Simulation summary

rhombohedral ordered Hf0.5Zr0.5C (#166), [1-100], [0001] shear strain component = +1.5%; PBE; DOS near E_F (about ±0.2 eV): 0.147 states/eV per atom; elastic strain energy: 1.639 meV atom⁻¹; shear component of the stress tensor: 2.742 GPa
orthorhombic CsGdMnSe3 (#63); PBE+U; unit-cell edge length a: 4.254 Å; b-axis length: 16.21 Å; unit-cell parameter c: 11.21 Å; vs experimental value: a = 4.236, b = 15.761, c = 11.138 Å (single crystal, 153 K, single-crystal X-ray diffraction, on the paper's own axes)
tetragonal Cs2Na2PBr (#99); LDA; calculated direct band gap: 0.378 eV
monoclinic YNbO4 (#13), +0.75% (010) biaxial strain; HSE06@PBE; calculated E_gap: 5.35 eV; vs experimental value: unstrained YNbO4 (C2/c): band gap = 4.1 eV
tetragonal Al3Ta2N3O4 (#119); r2SCAN; density: 6.443 g/cc; mean nearest-neighbour (NN) spacing: 1.970 Å; unit-cell edge length a: 4.011 Å; unit-cell parameter c: 17.59 Å; Al-site bond distance averaged over the first neighbor shell: 2.674 Å
orthorhombic ordered PbS0.5Se0.25Te0.25 (#25); PBE (remark: doubtful: the gap is so narrow that the bands may be inverted); directionally averaged hole effective mass (harmonic mean): 0.344 m0
rhombohedral ordered ScIn0.5Ga0.5O3 (#146), +1% (0001) biaxial strain; r2SCAN; out-of-plane strain normal to (0001): -0.932 %
orthorhombic ordered ZrNCl0.5Br0.5 (#25), -0.8% (001) biaxial strain; PBE+D3(BJ); elastic strain energy: 1.753 meV atom⁻¹; mean in-plane stress (negative in compression): -1.639 GPa
monoclinic FeZnPBr (#6), +1.6% (100) biaxial strain; PBE; net magnetic moment μ: 0.00 μB/atom
orthorhombic NbV (#65), -2.4% (010) biaxial strain; PBEsol; DOS near E_F (about ±0.2 eV): 1.399 states/eV per atom; mean carrier speed at the Fermi energy: 4.450 10⁵ m/s; mean in-plane stress (negative in compression): -5.904 GPa
orthorhombic Mo2PtAg (#25), uniaxially strained by +1% along [001]; PET-OMAD-S (machine-learned potential); atomic volume: 15.3 Å3/atom
monoclinic Zr2TiMoS8 (#10), uniaxially strained by -1% along [100]; rev-vdW-DF2; calculated E_gap: 0.00 eV
rhombohedral ScLaO3 (#155); PBEsol; atomic volume: 14.1 Å3/atom; vs experimental value: ScLaO3 (Pnma): volume = 13.31 Å³/atom (diffraction)
trigonal TaRuN2 (#156), keeping the TaNbN2 lattice; PBE; calculated E_gap: 0.00 eV
BaMn9Ge4 (I4/mcm); PBE; atomic volume: 14.3 Å3/atom
cubic ordered Cd0.25Hg0.75Se (#215), -0.5% (001) biaxial strain; LDA; calculated E_gap: 0.00 eV